First-principles data

Within r²SCAN+rVV10, cubic Sb$_{2}$O$_{3}$ is found to have a net magnetization of 0.00 μB per atom. KAsH$_{2}$ (C2) was studied in r²SCAN+rVV10, where its net magnetization equals 0.00 μB per atom. Pb$_{3}$(CN$_{2}$)S$_{2}$ (Cmc2$_{1}$) was studied in r2SCAN meta-GGA, where its high-frequency dielectric constant ε$_{∞}$ equals 8.45. Within r2SCAN meta-GGA, SrAg$_{4}$Cd$_{2}$ (P4$_{2}$/mnm) is found to have a density of 8.01 g/cm3, an energy relative to competing phases of 46 meV/atom, a cohesive energy per atom of 2.36 eV per atom and a Fermi-level density of states of 0.39 per eV per atom. RbReO$_{2}$Cl$_{4}$ (P1) was studied in the Bethe-Salpeter equation (on r²SCAN's bands), where its Bethe-Salpeter binding energy E$_{b}$ of the first singlet exciton equals 1.941 eV, its energy separation from S$_{1}$ to the first bright excitonic state equals 903 meV, its total oscillator strength f$_{tot}$ of the first bright exciton equals 0.21 per nm³, its oscillator strength of the first bright exciton along its strongest polarization direction equals 0.6 per nm³ and its energy of the lowest singlet exciton relative to the lowest triplet equals 84.2 meV. CsLa$_{2}$CuSe$_{4}$ (Cmcm) was studied in r2SCAN meta-GGA, where its mean atomic volume equals 30.4 Å3/atom. Measurements on CsLa2CuSe4 (Cmcm) find a volume of 29.83 Å³/atom (diffraction). YAuSi (P63mc) was studied in DFT (PBE), where its net magnetization equals 0.00 μB per atom. Within r²SCAN+rVV10, Bi$_{2}$O$_{2}$BrCl$_{3}$ (P2$_{1}$/m) is found to have a calculated bandgap energy of 2.24 eV. TlZnMoO$_{4}$(OH) (C2/m) was studied in r²SCAN+rVV10, where its density equals 5.02 g/cm3, its energy relative to competing phases equals 60 meV/atom and its cohesive energy per atom equals 4.60 eV per atom. Ta$_{3}$GaB$_{4}$ (P$\bar{6}$m2) was studied in r2SCAN meta-GGA, where its enthalpy of formation equals -0.67 eV per atom. Within DFT (PBEsol), TcSi (P$\bar{6}$m2) is found to have a mean atomic volume of 13.8 Å3/atom. orthorhombic CoTe2 (Pnnm) was studied in r2SCAN meta-GGA, where its maximum local magnetic moment equals 1.17 Bohr magnetons, its spontaneous magnetization equals 0.17 T, its abs((N_↑ − N_↓)/(N_↑ + N_↓)) at E$_{F}$ equals 100 % and its ferromagnetic stabilization energy relative to the lowest competing magnetic order equals 86 meV per magnetic atom. TiP-type HfAs (P63/mmc) was studied in r2SCAN meta-GGA, where its enthalpy of formation equals -1.15 eV per atom. Within r²SCAN+rVV10, averaged at 300 K, ZnTe is found to have a ⟨m$_{h}$*⟩ of 0.49 m_e. Experimentally, it has a hole mass of 0.6 m_e (300 K). SrMo2N2 (R-3m) was studied in DFT (PBEsol), where its density equals 7.82 g/cm3 and its Fermi-level density of states equals 0.42 per eV per atom. Within HSE06, of the electrons alone, at long wavelengths, KTa(BO$_{3}$)$_{2}$ (R$\bar{3}$) is found to have a linear birefringence of 0.237 and a RI of 1.721. AcB$_{6}$ (Pm$\bar{3}$m) was studied in r2SCAN meta-GGA, where its net magnetization equals 0.00 μB per atom. Within r²SCAN+rVV10, NaTa$_{2}$O$_{4}$N (Cmmm) is found to have a mean atomic volume of 12.4 Å3/atom. anti-K2NiF4-type Ca$_{4}$As$_{2}$O was studied in r2SCAN meta-GGA, where its orientationally averaged coefficient of linear thermal expansion α$_{L}$ at 300 K from fully quasiharmonic r²SCAN calculations equals 18.1 10⁻⁶/K, its r²SCAN percentage of the remaining modes' thermal expansion offset at 300 K by modes that stiffen with increasing volume equals 0.0 % and its isentropic pressure derivative of temperature (∂T/∂p)_S at 300 K (r2SCAN meta-GGA) equals 8.5 K/GPa. Within r2SCAN meta-GGA, TlAlO$_{2}$ (Pna2$_{1}$) is found to have a net magnetization of 0.00 μB per atom. Within r2SCAN meta-GGA, SrCaZr$_{2}$O$_{6}$ (P4$_{2}$mc) is found to have a calculated bandgap energy of 4.34 eV. cubic Mg$_{2}$Si was studied in PBEsol, harmonic, where its lowest Γ-point optical phonon frequency (PBEsol, negative if imaginary) equals 259 cm-1, its GGA-PBEsol frequency of the top Gamma-point phonon excluding the LO shift equals 281 cm-1, its min ω$_{ph}$(q) over cell-doubling q (PBEsol, < 0 if imaginary) equals 116 cm-1, its largest imaginary phonon frequency from PBEsol (shown as negative, 0 if none) equals 0 cm-1, its maximum phonon frequency (PBEsol) equals 345 cm-1 and its ⟨ω$_{ph}$⟩ from PBEsol equals 224 cm-1. In the lab, it shows a highest zone-centre phonon of 267 cm⁻¹ (at 300 K). Within crystal optics for second-harmonic generation (r²SCAN's bands, shifted to HSE06's gap), cristobalite-type BPO$_{4}$ (wavelength: 532) is found to have a Δn(532 nm) of 0.006. Experiment gives BPO4 (I-4) a size of the birefringence of 0.0056 (at 589 nm). Within a fit to the RPA's screening (on r²SCAN's bands), ZnBr$_{3}$Cl (P2$_{1}$/m) is found to have a screening parameter μ of 1.20 Å⁻¹. Within r²SCAN+rVV10 with independent particles and HSE06's gap, SnNbCl$_{7}$ (Cm) is found to have an ε$_{∞}$ (IPA) of 4.49, a difference in optical absorption threshold between polarizations of 0.09 eV, a maximum theoretical power conversion efficiency (PCE) of a solar absorber layer 500 nm thick of 10.3 % and an α(589 nm) of 0.00 per μm. SrPd$_{5}$ (P6/mmm) was studied in r²SCAN, for the best-conducting or the mean polarisation (remark: above a zero of ε1 at 0.94 eV that is too damped to count), where its first plasmon energy E$_{p}$ (best-conducting or mean polarisation) equals 7.56 eV. chalcopyrite CuBSe$_{2}$ was studied in HSE06 hybrid DFT, where its calculated bandgap energy equals 2.38 eV. Within r2SCAN meta-GGA, Hf3Ir3GeSi2 (P-62m) is found to have a mean atomic volume of 15.9 Å3/atom. KLaGeS$_{4}$ (P2$_{1}$) was studied in r2SCAN meta-GGA, where its mean atomic volume equals 27.1 Å3/atom. Within r²SCAN+D4, cinnabar-type HgSe (P3$_{2}$21) is found to have a lowest optical phonon frequency at Γ of 30 cm-1 and a maximum phonon frequency ω$_{max}$ at Γ (with NAC) of 235 cm-1. Within r²SCAN+rVV10, K$_{2}$Ga$_{3}$Se$_{4}$ (P$\bar{6}$m2) is found to have an enthalpy of formation of -0.94 eV per atom. Within HSE06 hybrid DFT, Bi$_{2}$(CN$_{2}$)$_{3}$ (R$\bar{3}$c) is found to have a calculated minimum direct band gap of 2.92 eV and a calculated band gap with SOC of 1.84 eV.